Computed values

M-gadolinium niobate | r²SCAN | calculated widest gap in the density of states around E$_F$: 4.071 eV | calculated occupied-unoccupied gap: 4.071 eV [expt.: band gap = 4.93 eV (monoclinic fergusonite, powder, UV-vis diffuse reflectance)]
Sr2SiS4 [P21/m], I substituting for S (site 2 of 3), 1 in 16 | HSE | calculated widest gap in the density of states around E$_F$: 1.685 eV | calculated occupied-unoccupied gap: 1.431 eV | net spin magnetization integrated over the cell: 1 Bohr magnetons | highest spin magnetic moment among all atomic sites: 0.224 Bohr magnetons [expt.: undoped Sr2SiS4 (monoclinic P21/m): band gap = 4.35 eV (powder, diffuse reflectance)]
ordered Ga$_{0.75}$Al$_{0.25}$P$_{0.375}$As$_{0.625}$ [Pm, monoclinic] | GW (G0W0 from HSE06) | calculated widest gap in the density of states around E$_F$: 1.902 eV | calculated occupied-unoccupied gap: 1.902 eV
RbTaP$_2$O$_8$ [C2/m, monoclinic] | DD-r2SCANH | calculated widest gap in the density of states around E$_F$: 7.170 eV | calculated occupied-unoccupied gap: 7.170 eV
BaCu$_2$GeS$_4$ [P3$_1$21, trigonal] | r2SCAN+D3(BJ)-ATM | calculated widest gap in the density of states around E$_F$: 1.513 eV | calculated occupied-unoccupied gap: 1.513 eV [expt.: band gap = 2.49 eV (UV-vis diffuse reflectance)]
ordered Rb$_{0.5}$Li$_{0.5}$Cl [P4/nmm, tetragonal], $\mathrm{Br_{Cl}}$ defect (4-fold site), 12.5% Br doping | r²SCAN | calculated widest gap in the density of states around E$_F$: 5.170 eV | calculated occupied-unoccupied gap: 5.170 eV
Mg2Cd4SSe5 [Pm], Sb substituting for Se (site 1 of 5), 1 in 10 | HSE | calculated widest gap in the density of states around E$_F$: 0.879 eV | calculated occupied-unoccupied gap: 0.000 eV | net spin magnetization integrated over the cell: 1 Bohr magnetons | highest spin magnetic moment among all atomic sites: 0.458 Bohr magnetons
Ga$_2$AlB$_5$N$_8$ [R3m, rhombohedral] | DD-RSH-CAM | calculated widest gap in the density of states around E$_F$: 4.130 eV | calculated occupied-unoccupied gap: 4.130 eV